(100)-oriented orthorhombic MnVO4 surface (Pmn21, No. 31), 8.6 Å slab; WC (remark: doubtful: it includes the strain energy of another functional's geometry); surface energy per unit area: 1.0 J m⁻²
rock-salt LuS; PBE; DOS near EF (about ±0.4 eV): 0.399 states/eV per atom; maximum zone-centre vibrational frequency of the computational cell: 287.8 cm-1
Zn2PBr (R3m), sheet, 2 layers; r2SCAN; valence band maximum below the vacuum level: 4.3 eV
(100)-oriented theta-Al2O3 surface, 22.9 Å slab; PBE+D3(BJ); electron affinity (EA): 2.5 eV [lab value: Al2O3 (phase not stated): electron affinity = 1.92 eV]
(10-11)-oriented hexagonal BaGe3 surface (P63/mmc, No. 194), 7.7 Å slab; PBEsol; mean nearest-neighbour (NN) spacing: 2.790 Å; geometric slab thickness excluding atomic radii: 6.444 Å; shortest nearest-neighbor distance: 2.543 Å
hexagonal diamond Si (P63/mmc), (0001) surface, 9.5 Å film, hydrogen-capped; PBEsol (remark: doubtful: it includes the strain energy of another functional's geometry); surface energy γ relative to the bulk crystal and gas-phase H2: 0.121 J m⁻²
AgCoAl (I4mm), (100) surface, 5.8 Å film; RPBE (remark: doubtful: it includes the strain energy of another functional's geometry); surface energy per unit area: 1.4 J m⁻²
β-Ga2Se3 (Cc), neutral Se vacancy (site 1 of 3), 30-atom cell, Se-rich; LDA (remark: doubtful: it includes the strain energy of another functional's geometry); energy of formation: 2.6 eV
(11-20)-oriented Nb2CP MAX phase surface, 8.2 Å slab; r2SCAN; surface energy per unit area: 2.6 J m⁻²
monoclinic Ag2CO3 (P21/m, No. 11); PBEsol; volume per atom: 12 Å³ per atom [lab value: volume = 12.57 Å³/atom (diffraction)]
In2GaAs3 (I-4m2); HSE06; calculated smallest direct gap: 0.633 eV
monoclinic GeSSe (P2/m, No. 10), sheet, 3 layers thick; PBE+D3(BJ); energy of cleavage: 0.4 J m⁻²